Simulation summary

PET-OMat-S (machine-learned potential) predicts that PrRu2P2 in I4/mmm has a mean atomic volume of 17.0 Å3/atom.

SevenNet-l3i5 (machine-learned potential) predicts that Heusler YAu2In has a mean atomic volume of 21.5 Å3/atom. As measured, it has a volume of 20.58 Å³/atom (diffraction).

MACE-MPA-0 (machine-learned potential) gives SrCaGe4O10 in P1 a mean atomic volume of 12.2 Å3/atom.

rVV10 predicts that Hg3InGa2Te3I3 in P31m has a mean atomic volume of 35.5 Å3/atom.

MACE-MPA-0 (machine-learned potential) gives CaNiCN in P4/nmm a mean atomic volume of 11.5 Å3/atom.

HSE06 predicts that MgHg2Se3 in Imm2 has a mean atomic volume of 28.4 Å3/atom.

r2SCAN predicts that MgCdHgZnS4 in I-4 has a mean atomic volume of 23.2 Å3/atom.

r2SCAN gives Rb2Au6SnSi in R3m a mean atomic volume of 25.7 Å3/atom.

AM05 predicts that Zr3SnO8 in P-43m has a mean atomic volume of 11.2 Å3/atom.

r2SCAN gives Mg3NiO4 in Cmmm a mean atomic volume of 9.2 Å3/atom.

HSE06 gives CaTl2Br4 in C2/m a mean atomic volume of 36.6 Å3/atom.

r2SCAN predicts that GaAl3As3Bi in R3m has a mean atomic volume of 24.9 Å3/atom.

r2SCAN gives BaAg2SiSe2Te2 in C2 a mean atomic volume of 29.4 Å3/atom.

SevenNet-0 (machine-learned potential) predicts that RuCo5Al6 in Cmmm has a mean atomic volume of 12.0 Å3/atom.

r2SCAN gives CeTiGe in I4/mmm (remark: doubtful) a mean atomic volume of 22.9 Å3/atom.

PET-OMAD-S (machine-learned potential) gives ordered Zr0.5Ti0.5Si2 in Pmma a mean atomic volume of 15.1 Å3/atom.

r2SCAN+SOC gives BaMgAu in P4/nmm a mean atomic volume of 29.9 Å3/atom.

PET-OMAD-S (machine-learned potential) gives vacancy-ordered double perovskite Cs2HfBr6 in Fm-3m a mean atomic volume of 34.8 Å3/atom.

MACE-MPA-0 (machine-learned potential) gives Li2BaO2 in P-3m1 a mean atomic volume of 14.1 Å3/atom.

HSE06 predicts that LaOs2GaCuC in P4mm has a mean atomic volume of 15.6 Å3/atom.

PBEsol predicts that L12 Fe3Ni has a mean atomic volume of 10.6 Å3/atom.

r2SCAN predicts that Sc4S in R-3m has a mean atomic volume of 22.8 Å3/atom.

PBEsol predicts that CaAl2O4 in P21/m has a mean atomic volume of 10.3 Å3/atom. When CaAl2O4 (P21/c) is measured, the volume is 12.73 Å³/atom (diffraction).

r2SCAN gives Ca3PtAl3Sn2 in P-62m a mean atomic volume of 22.5 Å3/atom.